At the DFT (r2SCAN) level, Ir₂CrGe (Fm-3m) shows a net spin moment of 1.00 μB per atom.

According to hybrid DFT (HSE06), La₂SrBaN₂O₂ (R3m) (R3m order with 10% unlike pairs) has an energy difference ΔE with respect to the R3m arrangement having 40% dissimilar-atom pairs of 46.06 meV atom⁻¹.

As measured, unstrained TaLaN2O (alloy, Imma) has a band gap of 2.0 eV (optical measurement). According to DFT (PBEsol), TaLaN₂O (Fmmm) (-0.75% biaxial strain in the (001) plane) has a calculated min. direct gap of 0.801 eV.

According to hybrid DFT (HSE06), NiScLiSi (F-43m) has an E_form of -0.70 eV atom⁻¹.